{"compound": "NaLiW2O4", "space_group": "C2/m, monoclinic", "system": "under uniaxial strain of +4.5% in the [010] direction", "method": "PET-OMat-S (machine-learned potential)", "remark": "doubtful: it relaxed to a cell whose proportions differ from the given one's by over 8%", "atomic volume [Å^3/atom]": 11.2}
{"compound": "SrMgHfTiO6", "space_group": "F-43m, cubic", "method": "DFT-PBE", "computed minimum direct band gap [eV]": 1.467}
{"compound": "InAlN2", "space_group": "P3m1, trigonal", "system": "+2% biaxial strain parallel to (0001), zero out-of-plane strain", "method": "PET-OMat-S (machine-learned potential)", "lowest Γ-point phonon frequency excluding acoustic modes (imaginary reported as negative) [cm-1]": 154.8}
{"compound": "Au5Pb2O6", "space_group": "P-31m, trigonal", "method": "DFT (LDA)", "atomic volume [Å^3/atom]": 15.0}
{"compound": "Ag2CdTl", "space_group": "Pmm2", "method": "DFT-PBE", "atomic volume [Å^3/atom]": 21.4}
{"compound": "K2AuFeH6", "space_group": "P4/mmm, tetragonal", "method": "DFT-PBE", "mean density of states in a window of roughly ±0.2 eV centred on EF [states/eV per atom]": 0.510, "spin polarization near the Fermi level [%]": -80.28}
{"compound": "Ca3SiSe", "space_group": "Imma, orthorhombic", "system": "-2% isotropic strain within the (001) plane", "method": "MACE-MPA-0+D3(BJ) (machine-learned potential)", "remark": "without LO-TO splitting", "ω_max(Γ) [cm-1]": 254}
{"compound": "TiSiC2", "space_group": "P3m1, trigonal", "method": "SevenNet-l3i5 (machine-learned potential)", "remark": "without LO-TO splitting", "ω_max(Γ) [cm-1]": 892}
{"compound": "ZrS2", "space_group": "Pca2_1, orthorhombic", "method": "DFT-PBEsol", "atomic volume [Å^3/atom]": 19.4}
{"compound": "Sb2Se3", "space_group": "P6_1, hexagonal", "method": "PET-OMAD-S (machine-learned potential)", "formation enthalpy [eV atom⁻¹]": -0.15, "expt.": "Sb2Se3 (orthorhombic, Pnma): formation enthalpy = -127.6 kJ/mol (298 K)"}
{"compound": "HfO2", "space_group": "P4_2/nmc, tetragonal", "method": "DFT (LDA)", "remark": "without LO-TO splitting", "ω_max(Γ) [cm-1]": 681, "expt.": "HfO2 (P21/c): highest zone-centre phonon = 773 cm⁻¹ (Raman scattering)"}
{"compound": "Ag2CuAl9", "space_group": "P4/mmm, tetragonal", "system": "+0.8% isotropic strain within the (001) plane", "method": "DFT-PBEsol", "atomic volume [Å^3/atom]": 16.1}
{"compound": "CsKAgBiBr6", "space_group": "F-43m, cubic", "system": "+0.75% isotropic strain within the (110) plane", "method": "DFT-PBEsol", "computed minimum direct band gap [eV]": 2.221}
{"compound": "B2 YAu", "space_group": "Pm-3m", "method": "DFT-PBEsol", "ρ_calc [g/cm^3]": 10.60, "mean NN distance [Å]": 3.076, "lattice parameter a [Å]": 3.551, "mean distance d_avg of the 8 nearest atoms from the Au site [Å]": 3.076, "expt.": "a = 3.559 Å (CsCl type, 298 K)"}
{"compound": "CaBe2As2", "space_group": "P-3m1, trigonal", "method": "GW (G0W0@PBEsol)", "computed minimum direct band gap [eV]": 2.361}
{"compound": "W3Mo2", "space_group": "Fmmm, orthorhombic", "system": "+2% isotropic strain within the (001) plane", "method": "PET-OMat-S (machine-learned potential)", "strain energy [meV per atom]": 17.89, "mean in-plane stress σ∥ (positive = tensile) [GPa]": 8.590}